Calculations on LiNaO6Ta2 (R3) with AM05 yield a calculated band gap Eg of 3.19 eV.
With revTPSS, we obtain for Chevrel phase CaMo6S8 a calculated band gap Eg of 0.00 eV. Measurements on it find a band gap of 0 eV (Chevrel phase, a metal, no gap).
Calculations on D022 Al3V with LDA+SOC yield a calculated band gap Eg of 0.00 eV.
Calculations on AuLiSnZn (F-43m) (at 3 GPa) with DFT-LDA yield a calculated band gap Eg of 0.00 eV.
Calculations on BN2Ni (P-6m2) with rVV10 yield a calculated band gap Eg of 0.00 eV.
With DFT (PBE), we obtain for AlGaInP3 (Cm) (biaxially strained by +1.5% in the (100) plane, cell otherwise fixed) a calculated band gap Eg of 1.30 eV.
With DFT (PBEsol), we obtain for Ni3Sn-type LaAl3 (P63/mmc) a calculated band gap Eg of 0.00 eV.
With HSE06 hybrid DFT, we obtain for MoSe2Te2W (P3m1) (at 4.5 GPa) a calculated band gap Eg of 0.76 eV.
Calculations on GaSb-I (+2% uniaxial deformation along [111]) with DFT (PBE) yield a calculated band gap Eg of 0.00 eV. When unstrained GaSb (zinc blende, F-43m) is measured, the band gap is 0.72 eV (300 K, optical absorption).
Calculations on Ge3Ni4Si (Cm) (-2.4% uniaxial deformation along [100]) with r2SCAN meta-GGA yield a calculated band gap Eg of 0.00 eV.
With HSE06@PBE, we obtain for AlGaN3Y (Cm) (-0.75% uniaxial deformation along [001]) a calculated band gap Eg of 3.68 eV.
With DFT (PBE), we obtain for LuNbO8Si2 (I-4m2) a calculated band gap Eg of 2.87 eV.
Calculations on O5SnW (Pm) (ε_biax = -0.75% in the (001) plane) with HSE06@PBE yield a calculated band gap Eg of 2.20 eV.
Calculations on Mn2Te3Zn (P-3m1) with RPBE yield a calculated band gap Eg of 0.00 eV.
Calculations on C8PbSi7 (P3m1) (lattice parameters set to GeSi7C8 values) with r2SCAN meta-GGA yield a calculated band gap Eg of 0.33 eV.
With r2SCAN meta-GGA, we obtain for Ga2S2Se (P-3m1) (at 0.5 GPa) a calculated band gap Eg of 0.00 eV.
Calculations on L10 MnPd (P4/mmm) (+4.5% [100]/[001] shear strain) with SCAN yield a calculated band gap Eg of 0.00 eV.
With HSE06 hybrid DFT, we obtain for S4SnTi (I-4m2) (at 4.5 GPa) a calculated band gap Eg of 1.07 eV.
With GW (G0W0 from PBE), we obtain for CTi (P3m1) a calculated band gap Eg of 0.25 eV.
Calculations on Al2As3Ga (Imm2) with HSE06@PBE yield a calculated band gap Eg of 2.07 eV.
Calculations on Cd4HgS5 (Imm2) with HSE06+D3(BJ) yield a calculated band gap Eg of 1.76 eV.
Calculations on Al8Mn4Sc (I4/mmm) (+1.5% [100] uniaxial strain, lateral dimensions fixed) with DFT (PBEsol) yield a calculated band gap Eg of 0.00 eV.
Calculations on CsI6Li4Rb (C2/m) with HSE06@PBE yield a calculated band gap Eg of 4.46 eV.
With HSE06 hybrid DFT, we obtain for GeO4Ti (Pmmm) (+2% uniaxial deformation along [100]) a calculated band gap Eg of 2.85 eV.